First-principles data

Q: What does DFT-LDA give for As2 Mn2 Sr1 (P-3m1) (+1% (0001) biaxial strain) (remark: not the ground state)?
A: The net magnetization is 0.88 μ_B/atom.

Q: What does GGA-PBE give for Fe1 O2 S1 Sr1 (P4/mmm)?
A: The net magnetization is 0.71 μ_B/atom.

Q: What does r²SCAN give for Cr2 Mn1 O9 Sr3 (P63/mmc)?
A: The net magnetization is 0.00 μ_B/atom.

In experiments on unstrained Cl4 Co1 Li2 (Cmmm), the saturation moment per atom is 0.34 μB (powder, in a saturating field, 2.5 K, SQUID magnetisation at 70 kOe).
Task: estimate the LDA+U result for Cl4 Co1 Li2 (Cmmm) (uniaxial [100] strain of +1.6%, laterally clamped).
Answer: net magnetization 0.43 μ_B/atom

Q: What does GGA-PBE give for Al1 B2 Ir5 Mn2 (P4/mbm)?
A: The net magnetization is 0.00 μ_B/atom.

Task: estimate the DFT-LDA result for Co1 Fe2 Ni1 (Pmmm) (+1% (001) biaxial strain).
Answer: net magnetization 1.18 μ_B/atom

Q: What does r²SCAN give for iron(II) sulphate (Cmcm) (with the lattice vectors of FeSeO4)?
A: The net magnetization is 0.67 μ_B/atom.

Q: What does DFT-LDA give for Mo1 S2 Se2 V1 (P-6m2)?
A: The net magnetization is 0.00 μ_B/atom.

Experimentally, Co (Im-3m) has a saturation moment per atom of 1.41 μB (bcc).
Task: estimate the GGA-PBE result for bcc cobalt metal.
Answer: net magnetization 1.76 μ_B/atom

Task: estimate the GGA-PBEsol result for Mn3InC (Pm-3m).
Answer: net magnetization 0.86 μ_B/atom

Q: What does r²SCAN give for BaCo2F8 (I4/mmm)?
A: The net magnetization is 0.00 μ_B/atom.

Q: What does r²SCAN give for Cr1 Hg1 Na4 O5 (Cmcm)?
A: The net magnetization is 0.18 μ_B/atom.

Q: What does GGA-PBEsol give for Cu1 F4 Tl1 (R-3m)?
A: The net magnetization is 0.07 μ_B/atom.

Task: estimate the LAK result for CoRh (P-6m2).
Answer: net magnetization 1.42 μ_B/atom

Task: estimate the GGA-PBEsol result for Cr3Hf2ZrN6 (Amm2) (+4.5% shear strain between [010] and [100]).
Answer: net magnetization 0.64 μ_B/atom

Measurements on FeF2 (amorphous) find a saturation moment per atom of 1.3 μB (film, approximate; saturated at high field, below 21 K, magnetization).
Task: estimate the DFT-LDA result for iron difluoride (P42/mnm) (uniaxially strained by -1% along [110]) (remark: not the ground state).
Answer: net magnetization 1.33 μ_B/atom

When unstrained Co2FeAl (Heusler, Fm-3m) is measured, the saturation moment per atom is 1.3 μB (polycrystal, 4.2 K, SQUID magnetometry).
Q: What does r²SCAN give for full-Heusler Co2FeAl (with the lattice vectors of Co2FeSi)?
A: The net magnetization is 1.25 μ_B/atom.

Q: What does DFT-LDA give for Fe1 Mn2 Ni3 (Cmmm) (remark: doubtful)?
A: The net magnetization is 0.58 μ_B/atom.

Q: What does GGA-PBE give for Co2 Ni1 V1 (R-3m)?
A: The net magnetization is 0.00 μ_B/atom.

Q: What does r²SCAN give for Cr1 N2 Na1 (I-42d) (+1.6% (001) biaxial strain)?
A: The net magnetization is 0.25 μ_B/atom.

Q: What does GGA-PBEsol give for Al2 Co1 Ta1 (Fmmm) (uniaxially strained by -0.8% along [010])?
A: The net magnetization is 0.00 μ_B/atom.

Task: estimate the GGA-PBEsol result for Co1 Mn1 (R-3m) ([11-20]–[0001] shear strain: +1.2%) (remark: doubtful).
Answer: net magnetization 0.00 μ_B/atom

Q: What does LDA+U give for Ni3 O6 S1 (R3) (under biaxial strain of +1.5% in the (0001) plane, other dimensions fixed) (remark: not the ground state)?
A: The net magnetization is 0.60 μ_B/atom.

Q: What does r²SCAN give for BiRuFe2O6 (R3)?
A: The net magnetization is 0.10 μ_B/atom.

Q: What does GGA-PBEsol give for Co1 Mg2 O4 Zn1 (P4mm) (with the lattice vectors of Mg2CdZnO4)?
A: The net magnetization is 0.38 μ_B/atom.

When unstrained Fe0.3333Co0.3333Ni0.3333 (alloy, Fm-3m) is measured, the saturation moment per atom is 1.7 μB (5 K, SQUID magnetometry).
Q: What does GGA-PBEsol give for Co1 Fe1 Ni1 (I4mm) (+2% (100) biaxial strain)?
A: The net magnetization is 1.66 μ_B/atom.

Task: estimate the r²SCAN result for ordered Ta0.75Nb0.25Co2 (R3m) (ferromagnetic order).
Answer: net magnetization 1.04 μ_B/atom

Task: estimate the r²SCAN result for Ca3 Cr1 Mn2 O8 (P21).
Answer: net magnetization 0.71 μ_B/atom

Experimentally, Fe0.5Pd0.5 (alloy, Fm-3m) has a saturation moment per atom of 1.586 μB.
Task: estimate the r2SCAN+rVV10 result for FePd (R-3m).
Answer: net magnetization 1.66 μ_B/atom

Task: estimate the vdW-DF-C09 result for Co4 Fe5 Pd1 (P4/mmm).
Answer: net magnetization 2.12 μ_B/atom

Q: What does HSE give for Cl6 Cs2 Pb1 V1 (Fm-3m)?
A: The net magnetization is 0.30 μ_B/atom.

Q: What does GGA-PBE give for CoPb2TeO6 (Fm-3m) (remark: not the ground state)?
A: The net magnetization is 0.30 μ_B/atom.